Simulation summary

[r2SCAN] orthorhombic EuMg5 (Cmmm, #65) (remark: not the ground state): density of states within about 0.2 eV of the Fermi level = 0.785 states/eV per atom, spin polarisation near the Fermi level = 54.11 %, largest spin moment on one atom = 6.579 μB, energy relative to the P6/mmm structure = 35.55 meV/atom
[r2SCAN] Al6N2P3As (P3m1), +2% biaxial strain in the (0001) plane: energy relative to the unstrained cell = 8.181 meV/atom, mean in-plane stress, positive in tension = 3.781 GPa
[r2SCAN] tetragonal Pt6ZnSb (P4/mmm, #123), +2.4% isotropic strain within the (001) plane: strain normal to the (001) plane = -3.135 %
[HSE06] rhombohedral Pb5Mg2Se2Te5 (R3m, #160): volume = 30.5 Å³/atom
[r2SCAN] AgCuBr6 (R-3): density = 5.011 g/cm³, mean distance to the nearest neighbour = 2.510 Å, lattice constant a = 6.653 Å, lattice constant c = 16.88 Å, mean distance from the Br site to its 2 nearest neighbours = 2.567 Å
[PBEsol] In3AlSb4 (P2/m), +2.4% shear strain between [100] and [010]: mean distance to the nearest neighbour = 2.907 Å, shortest distance from Al to its first shell of neighbours = 2.850 Å, longest distance from Al to its first shell of neighbours = 2.885 Å
[GFN1-xTB (tight binding)] Ga3AlP3As (Pmm2): shear modulus (Hill average) = 35.80 GPa, Young's modulus (Hill average) = 91.00 GPa, Poisson's ratio (Hill average) = 0.271, Vickers hardness (empirical estimate) = 5.406 GPa, longitudinal speed of sound in a polycrystal = 5.520 km/s, transverse speed of sound in a polycrystal = 3.094 km/s
[optPBE-vdW] cubic strontium ferrate(IV), +2% isotropic strain within the (111) plane: density of states within about 0.2 eV of the Fermi level = 0.243 states/eV per atom, spin polarisation near the Fermi level = -29.69 %, largest spin moment on one atom = 2.824 μB; vs measured: unstrained SrFeO3 (cubic perovskite, Pm-3m): ordered moment 2.96 μB (single crystal, for Fe, 2 K, single-crystal neutron diffraction)